{"compound": "Sc3GeS2", "space_group": "Immm", "method": "DFT (PBEsol)", "volume per atom [A^3/atom]": 18.1}
{"compound": "Te2 V1", "space_group": "#164", "method": "SCAN+rVV10", "volume per atom [A^3/atom]": 25.5, "experiment": "Te2 V1 (C2/m): volume 24.47 Å³/atom (diffraction)"}
{"compound": "Zn2Cd2SeTe3", "space_group": "R3m", "system": "2 + 2 superlattice", "method": "MACE-MPA-0 (machine-learned potential)", "volume per atom [A^3/atom]": 31.5}
{"compound": "Nb6 S1 Te1", "space_group": "#210", "system": "periodic 2/2 multilayer", "method": "DFT (PBEsol)", "volume per atom [A^3/atom]": 16.8}